Computed values

PET-MAD-S 1.6 (machine-learned potential) gives WMoSb2 in P-6m2 (+1.6% biaxial strain in the (10-10) plane) a V/N of 20.0 A^3/atom.
SevenNet-0 (machine-learned potential) predicts that MoFeGa in I4mm (remark: doubtful: it relaxed to a cell whose proportions differ from the given one's by over 8%) has a V/N of 13.6 A^3/atom.
PET-OMat-S (machine-learned potential) predicts that InB2P3 in Cmcm, orthorhombic (remark: doubtful: it relaxed to a cell whose proportions differ from the given one's by over 8%) has a V/N of 19.7 A^3/atom.
PET-MAD-S 1.6+D3(BJ) (machine-learned potential) gives Ga3ScO6 in Cm, monoclinic (at a pressure of 4 GPa) a V/N of 10.2 A^3/atom.
DFT (r2SCAN) gives Ag6SbAsO8 in P23, cubic a V/N of 15.0 A^3/atom.
PBE+D3 predicts that In4Se3S in P3m1, trigonal has a V/N of 29.0 A^3/atom.
PET-OMat-S (machine-learned potential) gives Sc2AsPO8 in I-4m2, tetragonal (under biaxial strain of +1.5% in the (001) plane) a V/N of 11.7 A^3/atom.
PET-OMAD-S (machine-learned potential) predicts that TaNbTi2Si4 in Pmmm, orthorhombic (at a pressure of 2.5 GPa) has a V/N of 14.7 A^3/atom.
PET-OMat-S (machine-learned potential) predicts that Mn6PtNi5 in P2/m, monoclinic has a V/N of 12.8 A^3/atom.
MACE-MPA-0 (machine-learned potential) predicts that Sc2LuAlO6 in R3, rhombohedral has a V/N of 11.4 A^3/atom.
MACE-MPA-0+D3(BJ) (machine-learned potential) gives MgZn3O4 in R3m, rhombohedral (-1% strain applied along the [1-100] axis) a V/N of 12.1 A^3/atom.
EAM (force field) predicts that Fe2Mo in P6_3/mmc, hexagonal has a V/N of 13.1 A^3/atom.
DFT (PBE) gives MnCoSn2O6 in R3, rhombohedral (under biaxial strain of +1.5% in the (0001) plane) (remark: not the ground state) a V/N of 12.1 A^3/atom.
PET-OMat-S (machine-learned potential) gives wurtzite magnesium sulfide a V/N of 23.1 A^3/atom. Measurements on MgS (Fm-3m) find a volume of 17.61 Å³/atom (diffraction).
DFT (PBE) gives ZnNb2Se6 in P4_2/mnm, tetragonal (at a pressure of 4 GPa) a V/N of 22.7 A^3/atom.
DFT (PBE) gives Ti2MnCo3 in Pmma a V/N of 12.8 A^3/atom.